Simulation summary

NbSb2 (C2/m) / r2SCAN+rVV10 / N(E) within ~0.4 eV of EF 0.203 states/eV per atom
SnGaCu6 (P-6m2), 1 + 1 superlattice / PBEsol / N(E) within ~0.4 eV of EF 0.313 states/eV per atom
Ta2CuAgS4 (P3m1), 2 + 2 superlattice / PBE / N(E) within ~0.4 eV of EF 0.118 states/eV per atom
WGeSi (Cmmm) / WC / N(E) within ~0.4 eV of EF 0.199 states/eV per atom
VMoS2Se2 (P3m1) / rev-vdW-DF2 / N(E) within ~0.4 eV of EF 0.323 states/eV per atom / spin polarisation of the electronic states near the Fermi level -16.79 % / largest single-site spin moment (m_max) 0.709 μB
Cu2Ni2PtCo (P3m1), 1 + 1 superlattice / PBE / N(E) within ~0.4 eV of EF 1.039 states/eV per atom / spin polarisation of the electronic states near the Fermi level -55.24 % / largest single-site spin moment (m_max) 1.772 μB
ReVHf (Imma) / PBE / N(E) within ~0.4 eV of EF 0.584 states/eV per atom
CoNiSi2Ge2 (P4mm), 1 + 1 superlattice / PW91 / N(E) within ~0.4 eV of EF 0.260 states/eV per atom
NiPd2TiSi4 (Pm) / PBE (remark: doubtful: the average over energy may be far from the value at the Fermi level itself, and can even change the other way) / N(E) within ~0.4 eV of EF 0.516 states/eV per atom
face-centered cubic cobalt metal / LDA (VWN) / N(E) within ~0.4 eV of EF 1.225 states/eV per atom / spin polarisation of the electronic states near the Fermi level -59.40 % / largest single-site spin moment (m_max) 1.660 μB; vs expt.: Co (cubic close-packed (fcc), nanocrystalline, Fm-3m): ordered moment = 1.8 μB (film, 21.6 nm, for Co, 300 K, SQUID magnetometry)
Ti2PBr (P-6m2) / LDA / N(E) within ~0.4 eV of EF 0.565 states/eV per atom
SrCaCo2O4 (P4/mmm), 1 + 1 superlattice / BLYP / N(E) within ~0.4 eV of EF 0.715 states/eV per atom / spin polarisation of the electronic states near the Fermi level -76.08 % / largest single-site spin moment (m_max) 1.803 μB
EuSrAgAuAs2 (P3m1), 1 + 1 superlattice / PBEsol / N(E) within ~0.4 eV of EF 0.815 states/eV per atom / spin polarisation of the electronic states near the Fermi level 70.28 % / largest single-site spin moment (m_max) 6.570 μB
GaAlTl2Se2Te2 (R3m), 1 + 1 superlattice / TPSS / N(E) within ~0.4 eV of EF 0.132 states/eV per atom
Al2VScSb2 (F222) / r2SCAN / N(E) within ~0.4 eV of EF 0.545 states/eV per atom
NiCoP2 (P-3m1) / PBE / N(E) within ~0.4 eV of EF 0.591 states/eV per atom / largest normal-mode wavenumber at the simulation cell's Brillouin-zone center 324.0 cm-1
NbTa2N3 (P-62m) / PBEsol / N(E) within ~0.4 eV of EF 0.080 states/eV per atom
WNbSe2S2 (P-6m2), 2 + 2 superlattice / LDA (VWN) (remark: doubtful) / N(E) within ~0.4 eV of EF 0.415 states/eV per atom
ordered Hf0.5Zr0.5N (C2/m) / PBEsol / N(E) within ~0.4 eV of EF 0.306 states/eV per atom
MoN (molybdenum mononitride) (P6_3/mmc) / r2SCAN / N(E) within ~0.4 eV of EF 0.363 states/eV per atom
TiZnCSe (Pmm2) / r2SCAN / N(E) within ~0.4 eV of EF 0.123 states/eV per atom
ZrSeTe (C2/m) / r2SCAN+D3(BJ)-ATM / N(E) within ~0.4 eV of EF 0.174 states/eV per atom
rock-salt chromium(III) nitride (Fm-3m) / vdW-DF-C09 (remark: not the ground state) / N(E) within ~0.4 eV of EF 0.996 states/eV per atom / spin polarisation of the electronic states near the Fermi level 49.28 % / largest single-site spin moment (m_max) 1.843 μB; vs expt.: ordered moment = 2.4 μB (for Cr, in the orthorhombic phase below the Néel point, by neutron diffraction)
NbTaAsP (Imm2) / PW91 / N(E) within ~0.4 eV of EF 0.242 states/eV per atom